Simulation summary

With DFT (PBE), we obtain for BaMn2Bi2 in I4/mmm (+3.6% biaxial strain in the (100) plane, other dimensions held) a magnetic moment of 0.0 μB/atom.
Calculations on a freestanding sheet of TaS2 (tantalum disulfide) (under an in-plane biaxial strain of +0.75%) with PET-MAD-S 1.6 (machine-learned potential) (remark: without LO-TO splitting) yield a highest Γ-point phonon frequency of 356 cm-1.
With GFN1-xTB (tight binding), we obtain for B5GaN6 in #189 (remark: doubtful: it relaxed to a cell whose proportions differ from the given one's by over 8%) a mean atomic volume of 11 Å3/atom.
With DFT (PBEsol), we obtain for Zr3Si3N8 in R3 (-1.2% biaxial strain in the (0001) plane) a mean atomic volume of 11 Å3/atom.
Calculations on the lithium iron oxide Li2FeO3 in #36 (+1% (100) biaxial strain) with r2SCAN meta-GGA yield a magnetic moment of 0.0 μB/atom.
With DFT (PBEsol), we obtain for HfTi8 intermetallic in #38 a mean atomic volume of 17 Å3/atom.
With r2SCAN meta-GGA, we obtain for the lead indium oxide PbIn2O4 in #40 (+2.25% shear deformation between [001] and [010]) a ⟨dNN⟩ of 2.080 Å, a shortest In–X distance (X in the first shell) of 2.040 Å and a maximum first-shell bond length around indium of 2.090 Å.
With DFT-LDA, we obtain for TaWCo6 intermetallic in #123 (+1.6% (001) biaxial strain) a calculated bandgap energy of 0.0 eV.
Calculations on cubic perovskite lanthanum ferrite with LAK yield an average DOS within approximately ±0.2 eV of the Fermi level of 0.194 states/eV per atom, a spin polarization near EF of -11.07 % and a maximum spin magnetic moment on a single atom of 4.143 Bohr magnetons. As measured, LaFeO3 (orthorhombic perovskite, Pnma) has an ordered moment of 4.6 μB (for Fe).
Calculations on CdClNZn in #156 with DFT-LDA yield a formation energy of -0.2 eV per atom.
With WC, we obtain for 3C-silicon carbide in #216 (uniaxial strain ε = -1.2% along [001]) a CBM effective mass of 0.29 m_0. When unstrained SiC (zincblende, F-43m) is measured, the electron mass is 0.31 m_e.
Calculations on AlBa2O6Sb in #123 with DFT (PBEsol) yield a B0 of 152 GPa.